DFT results

Lu2Te3 (P21/m) by revTPSS (remark: doubtful: it includes the strain energy of another functional's geometry) => energy of formation -1.5 eV per atom
Mo5Sn (P2/m) by DFT-r2SCAN => volume 16 Å³ per atom
FePdPt2 (P4/mmm), +1.5% [110] uniaxial strain by PBEsol+DMFT => largest lasting moment of a d shell in the paramagnet 2.937 μB, largest instantaneous moment of a d shell 3.068 μB
Ba2PdSe (R-3m) by DFT-PBEsol => volume 34 Å³ per atom
Cs2ZrCl6 (P-3m1), +1.5% [1-100] uniaxial strain by HSE12+SOC => volume 33 Å³ per atom [lab value: unstrained Cs2ZrCl6 (Fm-3m): volume 31.31 Å³/atom (diffraction)]
BaZrO3 (I4/mcm) by MACE-MPA-0 (machine-learned potential) => energy of formation -3.4 eV per atom [lab value: BaZrO3 (Pm-3m): formation enthalpy -1780 kJ/mol (298 K, Barin's thermochemical tables)]
MnPb (P213) by HISS => net moment 2.2 μB per atom
monoclinic NiWO4, -1% (001) biaxial strain by DFT-HSE06 (remark: not the ground state; without LO-TO splitting) => top optical phonon 924 cm⁻¹ [lab value: unstrained NiWO4 (P2/c): highest zone-centre phonon 887 cm⁻¹ (powder, Raman scattering)]
Li3TaSSe3 (R3m) by DFT-PBEsol (remark: doubtful) => mean electron mass 1.64 electron masses
Ge7C (Amm2), -0.8% (001) biaxial strain by DFT-r2SCAN => lattice constant a 3.803 Å, lattice constant b 7.605 Å, lattice constant c 10.94 Å, density 5.464 g/cm³, mean distance to the nearest neighbour 2.233 Å, shortest distance from C to its first shell of neighbours 2.078 Å
KTlIn2Cl4 (P2/m) by DFT-HSE06 => calculated smallest direct gap 2.698 eV
chalcopyrite ZnSiN2 by HISS => elastic constant C13 183.5 GPa, elastic constant C33 332.9 GPa, elastic constant C44 200.2 GPa, Poisson's ratio (Hill average) 0.251, longitudinal speed of sound in a polycrystal 9.133 km/s, transverse speed of sound in a polycrystal 5.267 km/s
InAl2N3 (P3m1), +2.25% biaxial strain in the (10-10) plane, other dimensions held by DFT-r2SCAN => lowest optical phonon at the zone centre (negative if imaginary) 63.75 cm⁻¹
BaPt2Zn2 (I4/mmm) by DFT-r2SCAN => lattice constant a 4.365 Å, lattice constant c 10.97 Å, density 10.46 g/cm³, mean distance to the nearest neighbour 2.741 Å, shortest distance from Pt to its first shell of neighbours 2.583 Å, longest distance from Pt to its first shell of neighbours 2.721 Å
Pt2Se3Te (P3m1), pressure: 1 GPa by r2SCAN+rVV10 => density of states within about 0.2 eV of the Fermi level 0.271 states/eV per atom
BAlIn2N3P (Amm2) by PET-OMat-S (machine-learned potential) => longitudinal speed of sound in a polycrystal 6.638 km/s, transverse speed of sound in a polycrystal 3.720 km/s, elastic Debye temperature 516.4 K
TaCoGe (P63mc) by DFT-HSE06 => volume 14 Å³ per atom
KAgF2 (P63/mmc), -3% (11-20) biaxial strain by DFT-r2SCAN => energy relative to the unstrained cell 5.345 meV/atom, mean in-plane stress, positive in tension -1.736 GPa
Mg2In (P-62m) by DFT-PBEsol => volume 23 Å³ per atom
SrLaAg2Si2 (P-3m1) by DFT-HSE06 => calculated band gap 0.0 eV
VMoNbS6 (Cm), +1% (001) biaxial strain by r2SCAN+D3(BJ) => longest distance from Nb to its first shell of neighbours 2.467 Å, strain normal to the (001) plane -0.381 %
Hg2Cd3S5 (R3m), lattice parameters set to Hg2Zn3S5 values by PET-OMat-S (machine-learned potential) => lowest optical phonon at the zone centre (negative if imaginary) 11.02 cm⁻¹
Au6MgAl (Fm-3m) by DFT-HSE06 => bulk modulus 132 GPa
Ba2NF (R-3m), +2.4% (0001) biaxial strain by optB88-vdW => volume 23 Å³ per atom
Ge2STe (R3m), pressure: 2 GPa by r2SCAN0 => calculated smallest direct gap 1.263 eV
YNiCuZn (R3m) by DFT-HSE06 => volume 17 Å³ per atom
gamma′-Ni3Al (Pm-3m), +1% uniaxial strain along [001] by vdW-DF2 => volume 12 Å³ per atom
antiperovskite La3AlC by HISS => density of states within about 0.2 eV of the Fermi level 0.374 states/eV per atom
ZrTe2 (P63mc), lattice parameters set to TiTe2 values by r2SCAN+D3(BJ) => density of states within about 0.2 eV of the Fermi level 0.337 states/eV per atom
SnGe3C2 (P3m1), at 5 GPa by DFT-PBEsol => volume 16 Å³ per atom
Sr2TiO4 (Pbam) by DFT (LDA) => mean electron mass 1.54 electron masses
FeRh2In (P4/mmm), pressure: 12 GPa by TASK => density of states within about 0.2 eV of the Fermi level 0.554 states/eV per atom, mean Fermi velocity 3.362 10⁵ m/s, spin polarisation near the Fermi level -47.09 %, largest spin moment on one atom 3.547 μB